Simulation summary

Task: estimate the GGA-PBEsol result for Pb2ScNbO6 (space group P4/mmm).
Answer: formation energy -2.4 eV/atom

Q: What does PET-OMAD-S (machine-learned potential) give for monoclinic Ga3 In2 N8 Sc3 (space group Pm, #6)?
A: The formation energy is -0.8 eV/atom.

Q: What does HSE06@PBE give for tetragonal Ba1 Hf2 O6 Pb1 (space group P4/mmm, #123)?
A: The calculated band gap is 4.9 eV.

Q: What does GGA-PBEsol give for hexagonal close-packed palladium?
A: The elastic constant C33 is 302.7 GPa, the elastic constant C44 is 33.95 GPa, the Poisson's ratio (Hill average) is 0.399, the longitudinal speed of sound in a polycrystal is 4.670 km/s, the transverse speed of sound in a polycrystal is 1.917 km/s and the elastic Debye temperature is 263.9 K.
Experiment gives Pd (Fm-3m) a longitudinal speed of sound of 4.599 km/s (298 K, quasi-isotropic) and a transverse speed of sound of 1932 m/s (polycrystal, 293 K). Experiment gives Pd (fcc, Fm-3m) a Poisson's ratio of 0.385 and a Debye temperature of 274 K.

Task: estimate the r²SCAN result for Al4PAs2Sb (space group Cm).
Answer: hole mass (harmonic mean over directions) 0.270 m_e

Task: estimate the rev-vdW-DF2 result for trigonal Hf1 Mo1 Se3 Te1 (space group P3m1, #156) (+3% equibiaxial strain in (0001), other strain components zero).
Answer: density of states within about 0.2 eV of the Fermi level 0.334 states/eV per atom, energy relative to the unstrained cell 16.26 meV/atom and mean in-plane stress, positive in tension 3.696 GPa

Task: estimate the rev-vdW-DF2 result for tetragonal Hg1 O6 Te1 W1 (space group P-421m, #113).
Answer: lattice constant a 5.312 Å, lattice constant c 9.226 Å, density 7.758 g/cm³ and mean distance to the nearest neighbour 1.903 Å

Q: What does r²SCAN give for Sc3InAl2N6 (space group Cm)?
A: The volume is 13 Å³/atom.

Task: estimate the GGA-PBE result for orthorhombic Hf1 O6 Pb2 Zr1 (space group Pmm2, #25).
Answer: formation energy -2.5 eV/atom

Q: What does PET-OMat-S (machine-learned potential) give for orthorhombic Al1 As2 In2 Sb1 (space group Imm2, #44) (ε_biax = -1.2% in the (010) plane)?
A: The energy relative to the unstrained cell is 2.662 meV/atom and the mean in-plane stress, positive in tension is -1.199 GPa.

Q: What does MACE-MPA-0 (machine-learned potential) give for CrNbO4 (space group Cmmm)?
A: The lowest optical phonon at the zone centre (negative if imaginary) is -82.92 cm⁻¹.

Task: estimate the GGA-PBEsol result for Fe7Co (space group Im-3m) (+2.4% biaxial strain in the (001) plane).
Answer: volume 11 Å³/atom

Q: What does BLYP give for alpha-iron?
A: The density of states within about 0.2 eV of the Fermi level is 1.017 states/eV per atom, the mean Fermi velocity is 3.896 10⁵ m/s, the spin polarisation near the Fermi level is 41.57 %, the shear modulus (Hill average) is 62.71 GPa, the Young's modulus (Hill average) is 166.5 GPa and the elastic constant C11 is 233.1 GPa.
Experiment gives it a shear modulus of 81.6 GPa (bcc), a Young's modulus of 210 GPa (99% Fe) and a C11 of 230 GPa (bcc).

Q: What does PET-OMat-S (machine-learned potential) give for RhCo (space group Pm-3m)?
A: The formation energy is 0.2 eV/atom.

Task: estimate the GGA-PBE result for a sheet of Ti2SSe3.
Answer: work function 5.3 eV

Q: What does GGA-PBEsol give for PbHg2ZnTe4 (space group Pmm2)?
A: The volume is 35 Å³/atom.

Task: estimate the HSE06@PBE result for rhombohedral Ga1 In1 O3 (space group R32, #155) (ε_[0001] = -0.75%, uniaxial).
Answer: calculated band gap 3.2 eV
Experimentally, unstrained Ga1 In1 O3 (β-Ga2O3 type, C2/m) has a band gap of 3.3 eV (approximate).

Task: estimate the GGA-PBEsol result for monoclinic Hf5 N6 Ti1 (space group C2/m, #12).
Answer: calculated band gap 0.0 eV

Task: estimate the revTPSS result for L10 AuAg (space group P4/mmm, #123) (ε_biax = +0.5% in the (100) plane).
Answer: density of states within about 0.2 eV of the Fermi level 0.247 states/eV per atom and mean Fermi velocity 11.54 10⁵ m/s

Task: estimate the GGA-PBEsol result for orthorhombic Al2 Ca1 Ga2 (space group Imm2, #44) (using the SrGa2Al2 cell parameters).
Answer: mean distance to the nearest neighbour 2.730 Å and mean distance from the Ca site to its 16 nearest neighbours 3.438 Å

Q: What does EAM (force field) give for trigonal Ag3 Cu11 Ni2 (space group P3m1, #156) (remark: without LO-TO splitting)?
A: The highest zone-center phonon frequency is 267 cm-1.

Task: estimate the rev-vdW-DF2 result for WMo3O12 (space group Pm) (-0.75% biaxial strain in the (001) plane).
Answer: volume 13 Å³/atom

Q: What does GGA-PBEsol give for Mg3B2O6 (space group Pnnm) (+1.5% biaxial strain in the (010) plane, other dimensions held)?
A: The energy relative to the unstrained cell is 3.997 meV/atom and the mean in-plane stress, positive in tension is 4.989 GPa.

Task: estimate the GGA-PBE result for orthorhombic silicon dioxide (space group Ima2, #46).
Answer: mean electron effective mass 1.23 m_e
Experiment gives SiO2 (amorphous) an electron mass of 0.5 m_e (film, tunnelling effective mass, thermally grown thin oxide, Fowler-Nordheim tunnelling).

Q: What does PBEsol+SOC give for orthorhombic Hf1 Si4 Ti1 (space group Amm2, #38)?
A: The density of states within about 0.2 eV of the Fermi level is 0.239 states/eV per atom.

Q: What does HSE06@PBE give for H2HgSnO4 (space group Pmc21)?
A: The calculated band gap is 1.7 eV.

Task: estimate the HSE result for Cs2Sn2Cl3Br3 (space group P-4m2).
Answer: calculated band gap 1.5 eV
In experiments on CsSnCl1.5Br1.5 (alloy, Pm-3m), the band gap is 2.26 eV (diffuse reflectance).

Q: What does SevenNet-0 (machine-learned potential) give for trigonal Be7 Hg1 S6 Te2 (space group P3m1, #156)?
A: The bulk modulus is 64 GPa.

Task: estimate the PBE+D3(BJ) result for AlB5N4P2 (space group Amm2) (remark: doubtful).
Answer: hole mass (harmonic mean over directions) 0.549 m_e

Task: estimate the GGA-PBEsol result for trigonal C5 Si4 Sn1 (space group P3m1, #156) (ε_[0001] = +2%, uniaxial).
Answer: volume 12 Å³/atom

Task: estimate the GGA-PBEsol result for KSn2AsBr2 (space group P-6m2).
Answer: bulk modulus 32 GPa

Task: estimate the GGA-PBEsol result for orthorhombic Ba1 O6 Pb1 Zr2 (space group Amm2, #38) (ε_biax = +3% in the (001) plane).
Answer: mean electron effective mass 0.77 m_e